DFT results

According to r2SCAN+U+rVV10, Ni9ZnO10 (P-1, No. 2) has a formation energy from the elements of -1.3 eV per atom.
According to HSE06, Y2SiTe (R-3m, No. 166) has a formation energy from the elements of -1.3 eV per atom.
According to r2SCAN, Ti4O (P312, No. 149) has a formation energy from the elements of -1.2 eV per atom.
According to HSE06, Cd3Se2S (Cc, No. 9) has a formation energy from the elements of -0.8 eV per atom.
According to r2SCAN+U, V2TiO4 (C2/m, No. 12) has a formation energy from the elements of -2.6 eV per atom.
According to r2SCAN, AlZnLa (C2/m, No. 12) has a formation energy from the elements of -0.5 eV per atom.
At the r2SCAN level, SnTbO3Cl (C2/m, No. 12) shows a formation energy from the elements of -2.6 eV per atom.
At the r2SCAN level, La3BiO6 (Cmcm) shows a formation energy from the elements of -3.1 eV per atom.
At the r2SCAN level, Ca47CrSn16O16 (I4/mmm) shows a formation energy from the elements of -1.8 eV per atom.
At the r2SCAN level, Zr2Te (Pnma) shows a formation energy from the elements of -0.7 eV per atom.
According to r2SCAN, In3Rh2Dy3 (P-62m, No. 189) has a formation energy from the elements of -0.8 eV per atom.
According to r2SCAN, RuBaP (P4/nmm, No. 129) has a formation energy from the elements of -1.0 eV per atom.
At the r2SCAN level, AgCu4Zr (F-43m, No. 216) shows a formation energy from the elements of -0.2 eV per atom.
At the r2SCAN+rVV10 level, In2Hg5Se8 (I-4m2, No. 119) shows a formation energy from the elements of -0.4 eV per atom.
According to r2SCAN, ZnNb4C3 (P63/mmc, No. 194) has a formation energy from the elements of -0.6 eV per atom.
According to r2SCAN, NiFeSi (Pnma, No. 62) (no spin) has a formation energy from the elements of -0.2 eV per atom.
At the r2SCAN level, CrB-type molybdenum monoboride shows a formation energy from the elements of -0.5 eV per atom. When MoB (I41/amd) is measured, the formation enthalpy is -104 kJ/mol (at 298 K).
At the r2SCAN+rVV10 level, InMgAgTe3 (C2221, No. 20) shows a formation energy from the elements of -0.6 eV per atom.
At the r2SCAN+rVV10 level, AgPS (Pnma, No. 62) shows a formation energy from the elements of -0.1 eV per atom.
According to r2SCAN, Ir2Ba2O7 (Imm2, No. 44) has a formation energy from the elements of -1.6 eV per atom.
According to r2SCANh, dysprosium orthoferrite (DyFeO3) (Pnma, No. 62) has a formation energy from the elements of -2.9 eV per atom. Experimentally, it has a formation enthalpy of -1370 kJ/mol, or -2.839 eV/atom (298.15 K, solid-state electrochemical cells and DSC).
According to HSE06, NiBiO4 (I41md, No. 109) has a formation energy from the elements of -0.8 eV per atom.
According to r2SCAN, In2Ti2N (R-3m, No. 166) has a formation energy from the elements of -0.9 eV per atom.
At the HSEsol level, ordered AlSb0.5P0.5 (I-42d, No. 122) shows a formation energy from the elements of -0.5 eV per atom.